Calculated properties

PET-OMat-S (machine-learned potential) predicts that W (under uniaxial strain of -2.25% in the [111] direction) has an average volume per atom of 16 Å^3/atom. As measured, unstrained W (Im-3m) has a volume of 15.85 Å³/atom (298 K, diffraction).

r2SCAN+SOC predicts that CaScAu (P-62m) has an average volume per atom of 24 Å^3/atom.